{"formula": "mercury zinc selenide Hg3ZnSe4", "sg": "R3m, no. 160", "xc": "r2SCANh", "average volume per atom [Å^3/atom]": 27.5}
{"formula": "2H-SnS2", "case": "-4.5% biaxial strain in the (0001) plane", "xc": "r2SCAN+D3(BJ)", "lattice parameter a [Å]": 3.494, "unit cell dimension c [Å]": 6.122, "D_calc [g/cm3]": 4.691, "average nearest-neighbor distance [Å]": 2.525, "minimum first-shell coordination distance d_min of Sn [Å]": 2.525, "longest Sn bond length in the first coordination shell [Å]": 2.525, "observed": "unstrained SnS2 (hP3, P-3m1): a = 3.64 Å; unstrained SnS2 (hexagonal, P-3m1): density = 4.5 g/cm³"}
{"formula": "NbAl intermetallic", "sg": "P6_3/mmc, no. 194", "xc": "PBEsol", "C13 [GPa]": 79.77, "C33 [GPa]": 303.2, "C44 [GPa]": 91.67, "Poisson's ratio from the Hill-averaged bulk and shear moduli": 0.316, "polycrystalline longitudinal sound velocity [km/s]": 6.268, "isotropic aggregate VS [km/s]": 3.252}
{"formula": "BaMgAg2Al2 intermetallic", "sg": "P-3m1, no. 164", "xc": "r2SCAN-L", "average volume per atom [Å^3/atom]": 24.0}
{"formula": "Li2SiTe3", "sg": "Cc, no. 9", "xc": "SevenNet-l3i5 (machine-learned potential)", "bulk modulus B [GPa]": 21}
{"formula": "Hf2RuRh intermetallic", "sg": "Fm-3m, no. 225", "xc": "r2SCAN", "lowest zone-center optical phonon frequency (negative if imaginary) [cm^-1]": 146.2}
{"formula": "indium tin antimonide InSnSb", "sg": "P6_3mc, no. 186", "case": "+1.2% uniaxial strain along [0001]", "xc": "LDA", "average volume per atom [Å^3/atom]": 28.2}
{"formula": "lithium barium ruthenium oxide LiBa2RuO6", "sg": "Fm-3m, no. 225", "xc": "r2SCAN", "remark": "doubtful", "electrical resistivity at 300 K [μΩ·cm]": 55.6}
{"formula": "LaAg3In2 intermetallic", "sg": "Cmmm, no. 65", "xc": "PBEsol", "lowest zone-center optical phonon frequency (negative if imaginary) [cm^-1]": 17.57, "λe-ph": 0.472, "mean free path of electrons at 300 K [nm]": 7.365}
{"formula": "PtSnS3Se", "sg": "Cm, no. 8", "xc": "TM", "remark": "doubtful: it includes the strain energy of another functional's geometry", "formation enthalpy [eV/atom]": -0.46}
{"formula": "black P", "sg": "Cmce, no. 64", "case": "-1.5% uniaxial strain along [100]", "xc": "r2SCAN+D3(BJ)", "remark": "without LO-TO splitting", "highest phonon wavenumber at q = 0 (without LO–TO splitting) [cm^-1]": 491, "observed": "unstrained P (orthorhombic A17 black phosphorus, Cmce): highest zone-centre phonon = 467 cm⁻¹ (Raman)"}
{"formula": "Zn4Au4Y2CaSr", "sg": "C2/m, no. 12", "xc": "PBEsol", "lowest zone-center optical phonon frequency (negative if imaginary) [cm^-1]": 40.51}
{"formula": "copper manganese zirconium sulfide Cu2MnZrS4", "sg": "Fmm2, no. 42", "xc": "DD-PBE0", "largest local magnetic moment (spin contribution) [Bohr magnetons]": 4.095}
{"formula": "TiNbMoCo intermetallic", "sg": "F-43m, no. 216", "xc": "SevenNet-l3i5 (machine-learned potential)", "bulk modulus B [GPa]": 162}
{"formula": "Au4CuIn", "sg": "C2/m", "xc": "r2SCAN", "density of states N(E) averaged over approximately EF ± 0.2 eV [states/eV per atom]": 0.287, "isotropically averaged Drude plasma energy [eV]": 8.248, "direction-averaged resistivity scaling figure of merit (ρ0λ) [10⁻¹⁶ Ω m²]": 9.051}
{"formula": "zinc cadmium telluride ZnCd3Te4", "sg": "R3m, no. 160", "xc": "LDA (VWN)", "calculated minimum direct band gap [eV]": 0.410}
{"formula": "Hf3TiS8", "sg": "C2/m", "xc": "r2SCAN", "electron effective mass m* [m0]": 0.29}
{"formula": "rock-salt ZrC", "xc": "MS0", "density of states N(E) averaged over approximately EF ± 0.2 eV [states/eV per atom]": 0.135}
{"formula": "HfZr3 intermetallic", "sg": "Pmm2, no. 25", "xc": "HSE06", "remark": "doubtful: it includes the strain energy of another functional's geometry", "formation enthalpy [eV/atom]": 0.02}
{"formula": "Zr4Au3In", "sg": "P4/mmm", "xc": "PBEsol", "density of states N(E) averaged over approximately EF ± 0.2 eV [states/eV per atom]": 0.941, "isotropic shear modulus μ (Hill approximation) [GPa]": 43.72, "isotropic Young's modulus in the Voigt–Reuss–Hill (VRH) scheme [GPa]": 118.2, "C11 [GPa]": 164.1, "C12 [GPa]": 99.36, "C13 [GPa]": 121.1}
{"formula": "TiRhCu2", "sg": "I4/mmm", "xc": "OFR2", "density of states N(E) averaged over approximately EF ± 0.2 eV [states/eV per atom]": 0.416, "mean Fermi speed [10⁵ m/s]": 3.933}
{"formula": "palladium indium oxide PdInO2", "sg": "P6_3/mmc, no. 194", "xc": "PBEsol", "remark": "without LO-TO splitting", "highest phonon wavenumber at q = 0 (without LO–TO splitting) [cm^-1]": 666}
{"formula": "Al4GaP2N3", "sg": "C2, no. 5", "xc": "SevenNet-l3i5 (machine-learned potential)", "polycrystalline longitudinal sound velocity [km/s]": 7.066, "isotropic aggregate VS [km/s]": 3.776, "Debye temperature ΘD from the average sound velocity [K]": 522.5}
{"formula": "Ag2Ru5 intermetallic", "sg": "I4/mmm, no. 139", "case": "on the lattice of Ag2Cu5", "xc": "r2SCAN", "lowest zone-center optical phonon frequency (negative if imaginary) [cm^-1]": 107.6}
{"formula": "Zn4SSeTe2", "sg": "I-42m, no. 121", "xc": "HSE06", "formation enthalpy [eV/atom]": -0.73}
{"formula": "Ni6In5Sn intermetallic", "sg": "R32, no. 155", "case": "+2.25% shear strain between [0001] and [1-100]", "xc": "PET-OMAD-S (machine-learned potential)", "remark": "without LO-TO splitting", "highest phonon wavenumber at q = 0 (without LO–TO splitting) [cm^-1]": 233}
{"formula": "Al2BaGe2O8", "sg": "P-3, no. 147", "xc": "r2SCAN", "remark": "without LO-TO splitting", "highest phonon wavenumber at q = 0 (without LO–TO splitting) [cm^-1]": 1078}
{"formula": "Ga7P5As2", "sg": "R3m, no. 160", "xc": "PBEsol", "electron effective mass m* [m0]": 0.19}
{"formula": "HgMg6Se3Te4", "sg": "R3m, no. 160", "xc": "r2SCAN-L", "remark": "doubtful: it includes the strain energy of another functional's geometry", "formation enthalpy [eV/atom]": -1.00}
{"formula": "magnesium scandium platinum boride Mg2Sc2Pt4B", "sg": "I4/mmm, no. 139", "xc": "r2SCAN", "average volume per atom [Å^3/atom]": 16.2}
{"formula": "WMo", "sg": "P21/m", "xc": "AM05", "density of states N(E) averaged over approximately EF ± 0.2 eV [states/eV per atom]": 0.535, "mean Fermi speed [10⁵ m/s]": 7.323, "energy per atom referenced to the Cmmm structure [meV per atom]": 0.70}
{"formula": "Y4Te3SeS3", "sg": "C2, no. 5", "xc": "HSE06", "calculated energy gap [eV]": 2.17}